DFT results

With DFT (LDA), we obtain for GaAuTe<sub>2</sub> (I-42d, no. 122) a compression modulus of 61 GPa. With DFT-r2SCAN, we obtain for HfIn<sub>2</sub>MgO<sub>6</sub> (R-3, no. 148) (-1.5% strain applied along the [1-100] axis) (remark: doubtful) a directionally averaged hole effective mass (harmonic mean) of 1.634 m₀. Calculations on CuPt-ordered InP<sub>0.5</sub>As<sub>0.5</sub> with DFT-r2SCAN yield an aggregate compressional wave velocity V<sub>P</sub> of 4.527 km s⁻¹, an isotropic aggregate V<sub>S</sub> of 2.482 km s⁻¹ and a Debye temperature from elastic constants of 274.4 K. With PET-OMAD-S (machine-learned potential), we obtain for antiperovskite Sc3InN (Pm-3m) (-1.2% biaxial strain in the (111) plane) an energy relative to the unstrained structure of 3.830 meV atom⁻¹ and an average of the two in-plane principal stresses (tension taken as positive) of -3.050 GPa. Calculations on CsPO<sub>2</sub> (P3<sub>1</sub>21, no. 152) with revM06 yield a theoretical electronic band gap of 6.2 eV. With DFT-HSE06, we obtain for AgCs<sub>2</sub>SiBr<sub>5</sub>Cl (I4mm, no. 107) a Poisson's ratio ν<sub>H</sub> in the Hill approximation of 0.294, an aggregate compressional wave velocity V<sub>P</sub> of 2.331 km s⁻¹, an isotropic aggregate V<sub>S</sub> of 1.258 km s⁻¹ and a Debye temperature from elastic constants of 131.2 K. With mBEEF, we obtain for TaTcIrIn (P42/mmc) (remark: doubtful: it includes the strain energy of another functional's geometry) a formation enthalpy of -0.3 eV/atom. With PET-OMat-S (machine-learned potential), we obtain for scheelite-type MoCaO<sub>4</sub> (I4<sub>1</sub>/a, no. 88) (P = 6 GPa) a cell volume per atom of 13 Å^3/atom. In experiments on MoCaO4 (I41/a) at ambient pressure, the volume is 12.99 Å³/atom (298 K, diffraction). Calculations on LaNi2Ga (P63/mmc) with HISS yield a theoretical electronic band gap of 0.0 eV. Calculations on In<sub>2</sub>Ir<sub>3</sub>Sr (P6/mmm, no. 191) with DFT-PBEsol yield a density of states N(E) averaged over approximately E<sub>F</sub> ± 0.2 eV of 0.636 states/eV per atom. Calculations on ordered Hf<sub>0.25</sub>Ti<sub>0.75</sub>O<sub>2</sub> (Immm, no. 71) with DFT-r2SCAN (remark: doubtful) yield a CBM effective mass of 1.09 m₀. Calculations on Fe3B (I-42m) (-3.6% biaxial strain in the (100) plane, other dimensions held) with DFT-PBEsol yield a magnetization M of 1.1 μ_B/atom. Calculations on Fe7Co3PdNi3 (P4mm) with PET-OMat-S (machine-learned potential) yield a lowest zone-centre optic mode frequency (negative when imaginary) of 49.06 cm^-1. With DFT-HSE06, we obtain for PtSn<sub>2</sub>VSe<sub>8</sub> (P3m1, no. 156) (+1.6% strain applied along the [0001] axis) a theoretical electronic band gap of 0.0 eV. With DFT (LDA), we obtain for MgBa<sub>2</sub>SeO<sub>6</sub> (Fm-3m, no. 225) (ε<sub>biax</sub> = -2.4% in the (001) plane) an energy relative to the unstrained structure of 11.22 meV atom⁻¹ and an average of the two in-plane principal stresses (tension taken as positive) of -6.306 GPa. With PET-MAD-S 1.6 (machine-learned potential), we obtain for HfWTi3C5 (R3m) (at 4 GPa) a cell volume per atom of 11 Å^3/atom. Calculations on Co<sub>3</sub>MnHf<sub>2</sub> (P6<sub>3</sub>/mmc, no. 194) with TM (remark: not the ground state) yield a density of states N(E) averaged over approximately E<sub>F</sub> ± 0.4 eV of 1.045 states/eV per atom and a spin polarization P close to the Fermi level of -16.03 %. Calculations on HfPtSi (P-62m) (on the lattice of TiPtSi) with DFT-r2SCAN yield a mean nearest-neighbour (NN) spacing of 2.498 Å and an average distance from the Hf site to its 15 nearest neighbors of 2.956 Å. With SevenNet-0 (machine-learned potential), we obtain for ordered Na<sub>0.8</sub>K<sub>0.2</sub>I (R-3m, no. 166) a lowest zone-centre optic mode frequency (negative when imaginary) of 25.86 cm^-1. Calculations on monoclinic Ag<sub>2</sub>CO<sub>3</sub> (-0.75% strain applied along the [100] axis) with DFT-HSE06 yield a theoretical electronic band gap of 1.9 eV. Measurements on unstrained Ag2CO3 (monoclinic, P21/m) find a band gap of 2.5 eV. Calculations on C<sub>18</sub>H<sub>12</sub>F<sub>4</sub> (P-1, no. 2) (-2% strain applied along the [010] axis) with HSE06+D3 yield a theoretical electronic band gap of 2.3 eV. Calculations on NiSiS (Pca2<sub>1</sub>, no. 29) with MS-B86bl yield a cell volume per atom of 14 Å^3/atom. With PET-OMat-S (machine-learned potential), we obtain for AuNi<sub>2</sub> (P-3m1, no. 164) (constrained to the Rh<sub>2</sub>Au lattice) an elastic constant C<sub>44</sub> of 19.30 GPa, a Poisson's ratio ν<sub>H</sub> in the Hill approximation of 0.320, an aggregate compressional wave velocity V<sub>P</sub> of 2.946 km s⁻¹, an isotropic aggregate V<sub>S</sub> of 1.515 km s⁻¹ and a Debye temperature from elastic constants of 203.2 K. With AM05, we obtain for Cu<sub>3</sub>Ni<sub>2</sub> (Immm, no. 71) (ε<sub>biax</sub> = +2% in the (100) plane) a density of states N(E) averaged over approximately E<sub>F</sub> ± 0.2 eV of 0.981 states/eV per atom, a spin polarization P close to the Fermi level of -26.48 % and a largest on-site spin moment of 0.142 Bohr magnetons. Calculations on RhFeZr<sub>2</sub> (P4/mmm, no. 123) with MACE-MPA-0 (machine-learned potential) yield a cell volume per atom of 17 Å^3/atom. Calculations on Bi<sub>3</sub>Sn<sub>4</sub>In<sub>4</sub>Sb (P-43m, no. 215) with DFT-PBEsol (remark: doubtful) yield a density of states N(E) averaged over approximately E<sub>F</sub> ± 0.4 eV of 0.313 states/eV per atom. With DFT (LDA), we obtain for Rb3TaTe4 (I-43m) (+3.6% biaxial strain in the (001) plane) a theoretical lowest direct bandgap of 1.292 eV. Calculations on K<sub>2</sub>CsCl<sub>3</sub> (P-3m1, no. 164) with DFT-PBEsol yield an elastic constant C<sub>33</sub> of 25.22 GPa, an elastic constant C<sub>44</sub> of 13.35 GPa, a Poisson's ratio ν<sub>H</sub> in the Hill approximation of 0.282, an aggregate compressional wave velocity V<sub>P</sub> of 3.302 km s⁻¹, an isotropic aggregate V<sub>S</sub> of 1.819 km s⁻¹ and a Debye temperature from elastic constants of 187.0 K. Calculations on Nb<sub>12</sub>Li<sub>7</sub>O<sub>24</sub> (P-1, no. 2) with DFT-HSE06 (remark: doubtful: the cell isn't fully relaxed) yield a formation enthalpy of -2.5 eV/atom. Calculations on WTe<sub>2</sub> (P-6m2, no. 187) (ε<sub>biax</sub> = -0.5% in the (0001) plane) with r2SCAN+rVV10 yield an energy relative to the unstrained structure of 0.651 meV atom⁻¹ and an average of the two in-plane principal stresses (tension taken as positive) of -0.772 GPa. With rVV10, we obtain for C2H3InClN (P21/m) (at 0.5 GPa) a cell volume per atom of 15 Å^3/atom. With r2SCAN0, we obtain for Sr2Ta2O7 (Cmcm) a theoretical lowest direct bandgap of 5.449 eV. In the lab, it shows a band gap of 4.6 eV.